DFT results

With PBEsol, we obtain for BaCuGaGe2 [I-4m2] (remark: without LO-TO splitting) a highest-frequency Γ mode without LO–TO splitting of 203 cm^-1.
With PET-OMAD-S (machine-learned potential), we obtain for Au3Li [P4/mmm] (remark: without LO-TO splitting) a highest-frequency Γ mode without LO–TO splitting of 380 cm^-1.
Calculations on tetragonal NiAu5 [P4/mmm] (lattice parameters set to Pt5Ni values) with PBEsol (remark: without LO-TO splitting) yield a highest-frequency Γ mode without LO–TO splitting of 276 cm^-1.
Experimentally, unstrained VLaO4 (monazite, P21/c) has a highest zone-centre phonon of 881 cm⁻¹ (infrared). With PBEsol, we obtain for tetragonal VLaO4 [I4_1/amd] (uniaxial strain ∥ [001]: +1%) (remark: without LO-TO splitting) a highest-frequency Γ mode without LO–TO splitting of 867 cm^-1.
With HSE06, we obtain for orthorhombic Hg2PbZnSeTe3 [Pmm2] (remark: without LO-TO splitting) a highest-frequency Γ mode without LO–TO splitting of 189 cm^-1.
When BaSi2 (orthorhombic, Pnma) is measured, the highest zone-centre phonon is 486 cm⁻¹ (film, Raman microscopy). With PBEsol, we obtain for cubic BaSi2 [P4_332] (uniaxial strain ∥ [001]: +1.5%) (remark: without LO-TO splitting) a highest-frequency Γ mode without LO–TO splitting of 367 cm^-1.
Calculations on CdHgZn2Se4 [I-4] with r2SCAN (remark: without LO-TO splitting) yield a highest-frequency Γ mode without LO–TO splitting of 215 cm^-1.
With BLYP, we obtain for cubic Tl2PdCl6 [Fm-3m] (remark: without LO-TO splitting) a highest-frequency Γ mode without LO–TO splitting of 304 cm^-1.
Calculations on tetragonal Zn4SeSPo2 [I-4] (uniaxial strain ∥ [110]: +3%) with r2SCAN (remark: without LO-TO splitting) yield a highest-frequency Γ mode without LO–TO splitting of 274 cm^-1.
Calculations on InGa3P3As [R3m] (-1.5% biaxial strain in the (0001) plane, other dimensions held) with HSE06 (remark: without LO-TO splitting) yield a highest-frequency Γ mode without LO–TO splitting of 383 cm^-1.
With r2SCAN, we obtain for LuAlO3 [R-3c] (remark: without LO-TO splitting) a highest-frequency Γ mode without LO–TO splitting of 781 cm^-1.
Calculations on In2CO [I-42d] with PBEsol (remark: without LO-TO splitting) yield a highest-frequency Γ mode without LO–TO splitting of 641 cm^-1.
With r2SCAN, we obtain for In2PBi [I-42d] (remark: without LO-TO splitting) a highest-frequency Γ mode without LO–TO splitting of 300 cm^-1.
With r2SCAN, we obtain for monoclinic Sc4YLa3S12 [Pm] (remark: without LO-TO splitting) a highest-frequency Γ mode without LO–TO splitting of 359 cm^-1.
With r2SCAN, we obtain for tetragonal InTa3 [P4/mmm] (biaxial ε∥ = -2.4%, (100) plane) (remark: without LO-TO splitting) a highest-frequency Γ mode without LO–TO splitting of 189 cm^-1.
Calculations on trigonal TiCrSi3C5 [P3m1] with N12 (remark: without LO-TO splitting) yield a highest-frequency Γ mode without LO–TO splitting of 829 cm^-1.